Task: estimate the r²SCAN+D3(BJ) result for magnesium germanium nitride (P6̄m2).
Answer: volume per atom 10.8 A^3/atom

Task: estimate the vdW-DF-cx result for β-gallium monoselenide.
Answer: volume per atom 24.9 A^3/atom
In experiments on it, the volume is 24.13 Å³/atom (diffraction).

Task: estimate the LDA result for AgCuCl₂ (P3m1) (+3.6% (0001) biaxial strain).
Answer: volume per atom 20.8 A^3/atom

Task: estimate the PBEsol result for manganese gallium nitride (P4/mmm) (remark: not the ground state).
Answer: volume per atom 10.5 A^3/atom
When Mn3GaN (Pm-3m) is measured, the volume is 11.85 Å³/atom (diffraction).

Task: estimate the r²SCAN result for In₃GaPAs₃ (Pmm2).
Answer: volume per atom 26.3 A^3/atom

Task: estimate the PET-OMat-S (machine-learned potential) result for Zn3O2Se (P-6m2) (at 5 GPa).
Answer: volume per atom 15.0 A^3/atom

Task: estimate the PBEsol result for TaWCo6 (P-6m2).
Answer: volume per atom 11.3 A^3/atom

Task: estimate the PBE result for MgCuSn2H6 (Amm2).
Answer: volume per atom 14.2 A^3/atom